Calculated properties

When GeSi4C5 [R3m] is calculated with rev-vdW-DF2, the density of states within about 0.2 eV of the Fermi level is 0.168 states/eV per atom.

We ran r²SCAN on LaRu3Si2 [P6/mmm] (at 4 GPa) (remark: doubtful: it relaxed to a cell whose proportions differ from the given one's by over 8%) and found that its density of states within about 0.2 eV of the Fermi level is 0.301 states/eV per atom.

When TiCr3O6 [#146] (sheared by +3% between the [1-100] and [0001] axes) is calculated with PET-OMat-S (machine-learned potential), the energy relative to the unstrained cell is 2.852 meV/atom and the shear stress is 2.927 GPa.

We ran PBE on Ru3Ag [#71] and found that its formation energy is 0.57 eV per atom.

When CoAl7 [Pmmm] (+1.5% biaxial strain in the (001) plane) is calculated with r²SCAN, the density of states within about 0.2 eV of the Fermi level is 0.334 states/eV per atom.

When SrFe2TiO6 [#155] is calculated with PBEsol (remark: not the ground state), the formation energy is -2.03 eV per atom.

When TiS3 [#11] ((001) plane strained biaxially by +1.5%) is calculated with GFN1-xTB (tight binding), the hole mass (harmonic mean over directions) is 1.225 m_e. When unstrained TiS3 (P21/m) is measured, the hole mass is 0.37 m_e (along a, nano-ARPES).

When Sr6FeNi3O12 [#155] is calculated with r²SCAN, the net magnetic moment is 0.27 μB per atom.

We ran PBE on elpasolite Cs2KGaF6 and found that its bulk modulus is 34 GPa.

We ran vdW-DF on Ni3AgCuIn [P-6m2] (at 2.5 GPa) and found that its volume is 14.6 Å³ per atom.

When RbCuTiN2 [#115] ((110) plane strained biaxially by -1.6%) is calculated with PBEsol, the volume is 15.9 Å³ per atom.

When PbSi3CGe3 [#160] (P = 1.5 GPa) is calculated with PBEsol, the density of states within about 0.2 eV of the Fermi level is 0.263 states/eV per atom.

We ran RPBE on PtAgCu2 [C2/m] (on the lattice of PtNiCu2) and found that its density of states within about 0.2 eV of the Fermi level is 0.345 states/eV per atom and its mean Fermi velocity is 7.597 10⁵ m/s.

We ran MACE-MPA-0+D3(BJ) (machine-learned potential) on ZnSnO3 [P2/c] and found that its volume is 11.4 Å³ per atom.

When SnSSe [P-3m1] (+1.5% biaxial strain in the (0001) plane) is calculated with GW (G0W0@PBE), the calculated smallest direct gap is 1.450 eV.

When B20 CoSi [#198] is calculated with PBEsol (remark: without LO-TO splitting), the highest zone-center phonon frequency is 441 cm⁻¹. In experiments on it, the highest zone-centre phonon is 423.4 cm⁻¹ (B20 cubic, single crystal, 40 K, inelastic neutron scattering).

We ran CHGNet 0.3.0 (machine-learned potential) on Ag5CuGaSn [#25] (uniaxial [100] strain of -0.75%) and found that its volume is 17.8 Å³ per atom.

We ran PBE on Li2Co3TaO8 [R-3m] (remark: doubtful) and found that its static dielectric constant is 47.8.

When cotunnite-type BaI2 is calculated with MACE-MPA-0 (machine-learned potential), the lowest optical phonon at the zone centre (negative if imaginary) is 18.85 cm⁻¹.

We ran r²SCAN on Mg2SSe [P4/mmm] (-1.5% uniaxial strain along [110]) and found that its calculated band gap is 2.78 eV.

We ran PBEsol on ordered KTa0.5Nb0.5O3 [#123] (remark: doubtful) and found that its mean electron effective mass is 0.40 electron masses.

When ordered Sn0.5Si0.5C [#156] (ordering with P3m1 symmetry, 12% of pairs unlike) is calculated with RPBE (remark: doubtful: it includes the strain energy of another functional's geometry), the formation energy is 0.44 eV per atom.

When CsLuTi2O6 [#38] (P = 3 GPa) is calculated with r²SCAN, the hole mass (harmonic mean over directions) is 1.467 m_e.

We ran PBEsol on WMo7N8 [P3m1] (+0.5% biaxial strain in the (0001) plane) and found that its density of states within about 0.4 eV of the Fermi level is 0.393 states/eV per atom, its energy relative to the unstrained cell is 0.877 meV/atom and its mean in-plane stress, positive in tension is 3.195 GPa.

When PbMg3S4 [#160] (P = 4 GPa) is calculated with BLYP (remark: doubtful), the hole mass (harmonic mean over directions) is 2.074 m_e.

We ran PET-OMat-S (machine-learned potential) on Co3PtSi4 [#146] and found that its lowest optical phonon at the zone centre (negative if imaginary) is 99.18 cm⁻¹.

When Hf3N2 [#160] ((10-10) plane strained biaxially by -1.6%) is calculated with PBE, the density of states within about 0.2 eV of the Fermi level is 0.583 states/eV per atom, the energy relative to the unstrained cell is 9.813 meV/atom and the mean in-plane stress, positive in tension is -7.115 GPa.

When SnSi2O6 [#21] (P = 7.5 GPa) is calculated with SevenNet-l3i5 (machine-learned potential), the volume is 14.9 Å³ per atom.

We ran PET-MAD-S 1.6 (machine-learned potential) on In2AlNAs2 [#119] and found that its formation energy is -0.24 eV per atom.

We ran MACE-MPA-0 (machine-learned potential) on MnMoP2 [#187] (P = 3 GPa) and found that its volume is 13.2 Å³ per atom.

We ran LAK on hexagonal PtPb ((10-10) plane strained biaxially by +1%) and found that its volume is 24.5 Å³ per atom. Measurements on unstrained PtPb (P63/mmc) find a volume of 21.49 Å³/atom (diffraction).

When a sheet of InGa5Te6 is calculated with PBE0@PBE, the calculated band gap is 2.73 eV.